| Formula | Symmetry | Case | Method | Remark | Theoretical energy band gap [eV] | expt. |
|---|---|---|---|---|---|---|
| La2FeCoO6 | R-3 | - | r2SCAN+rVV10 | - | 1.2 | - |
| CaTiIr2Ge | I-4m2 | (100) surface, 4.0 Å film | HSE06 | - | 0.0 | - |
| Pt2Cu | Pnma | - | r2SCAN+SOC | - | 0.0 | - |
| VMo4Ir5 | P4/mmm | (110) surface, 3.9 Å film | r2SCAN | - | 0.0 | - |
| SrCaAg | C2/m | (001) surface plane, film thickness 21.7 Å | HSE06 | - | 0.0 | - |
| In3Ga2As2Sb3 | I-4m2 | - | r2SCAN | - | 0.0 | - |
| Hf6CoPd2 | Amm2 | (010) surface plane, film thickness 20.6 Å | BEEF-vdW | - | 0.0 | - |
| Cs2CaCd2S4 | C2/m | - | HSE06 | - | 3.0 | - |
| IrIn3 | Cmcm | (001) surface plane, film thickness 8.7 Å | HSE06 | - | 0.0 | bulk IrIn3 (P42/mnm): band gap = 0 eV (metallic, no gap) |
| NaSrBi | - | (10-10) film, with a thickness of about 7 Å, orientation given in the ordered crystal's own axes | HISS+SOC | - | 0.3 | - |
| TaWO4 | Pmn21 | (100) surface, 5.5 Å film | r2SCAN | - | 0.5 | - |
| LiTaIrAl | F-43m | (110) surface plane, film thickness 6.5 Å | PBEsol | - | 0.0 | - |
| MoReS4 | Cm | sheet, layer count 1 | HSE06+D3(BJ) | - | 1.0 | - |
| Rb2Cd2OSe2 | C2/m | (010) surface, 8.5 Å film | r2SCAN+D4 | - | 1.9 | - |
| Sn2Se3Te | Pmn21 | sheet, 2 layers | BEEF-vdW | doubtful: the gap is so narrow that the bands may be crossed or inverted | 0.0 | - |
| La2Au | Pnma | (001) surface, 18.8 Å film | HSE03 | - | 0.0 | - |